Calculated properties

Crystal & Symmetry & Case & Functional & Remark & Volume [Å³/atom] & measured \\
\hline
ScZr₂NbC₄ & Cmmm & - & r²SCAN & - & 12.4 & - \\
LaFeSe₃ & Pnma & FM spin arrangement & r²SCAN & - & 23.8 & - \\
CaNiO₂ & P4/mmm & at a pressure of 4 GPa & GGA-PBEsol & - & 10.8 & - \\
Ba₂Fe₂OSe₂H₂ & I4/mmm & - & HSE & - & 19.1 & - \\
TiVCr₂N₄ & Pmmm & at a pressure of 6 GPa & PET-OMat-S (machine-learned potential) & - & 8.8 & - \\
MgPb₂SnTe₃S & Pm & - & PET-MAD-S 1.6 (machine-learned potential) & - & 30.9 & - \\
6R-TaSe₂ & R3m & at a pressure of 1.5 GPa & r²SCAN+D3(BJ)-ATM & - & 21.4 & TaSe2 (P63/mmc) at ambient pressure: volume = 21.67 Å³/atom (diffraction) \\
CO₂ & P6₂22 & - & HSE & - & 7.9 & CO2 (Pa-3): volume = 14.82 Å³/atom (150 K, diffraction) \\
mitrofanovite Pt₃Te₄ & - & at a pressure of 1 GPa & GGA-PBEsol & - & 22.8 & Pt3Te4 (R-3m) at ambient pressure: volume = 23.21 Å³/atom (diffraction) \\
HfRhIn₅ & P4/mmm & - & GGA-PBEsol & - & 21.1 & - \\
Pd₂Sn₃ & P6₃/mmc & -1.5% isotropic strain within the (101̄0) plane & SevenNet-l3i5 (machine-learned potential) & - & 22.1 & - \\
C3Cl3BrN2S3 & P21/m & - & r²SCAN+D3(BJ)+SOC & - & 21.4 & - \\
KAuSe₂O₈ & P1̄ & - & MACE-MPA-0 (machine-learned potential) & - & 19.5 & - \\
C₄Cl₆ & C2/m & - & r²SCAN+D3(BJ) & - & 25.5 & - \\
V₆SnSi & Pm3̄ & - & HSE & - & 13.7 & - \\
GeC & P4̄m2 & - & GGA-PBEsol & doubtful: it relaxed to a cell whose proportions differ from the given one's by over 8% & 12.3 & - \\
C₂₀H₁₄N₂ & P1̄ & at a pressure of 2 GPa & HSE06+D3 & - & 8.2 & C20H14N2 (P-1) at ambient pressure: volume = 9.23 Å³/atom (293 K, diffraction) \\
ZnSc₂O & R3̄m & - & GGA-PBEsol & - & 14.9 & - \\
In₄GaAsSb₄ & Imm2 & - & SevenNet-0 (machine-learned potential) & - & 33.8 & - \\
CuBiW2O8 & P1 & - & PET-MAD-S 1.6+D3(BJ) (machine-learned potential) & doubtful & 13.1 & volume = 13.12 Å³/atom (diffraction) \\
Fe₂PtPd₄Ni₅ & Pm & +1.5% isotropic strain within the (001) plane & GGA-PBEsol & - & 12.7 & - \\
HfSn₄Se₁₀ & P3̄m1 & - & rev-vdW-DF2 & - & 26.1 & - \\
C14H8N2Se3 & Pca21 & at 2 GPa & HSE06+D3 & - & 11.0 & C14H8N2Se3 (Pca21) at ambient pressure: volume = 12.67 Å³/atom (296 K, diffraction) \\
Ag₂Au₆BiSb & C2 & - & HISS & - & 19.4 & - \\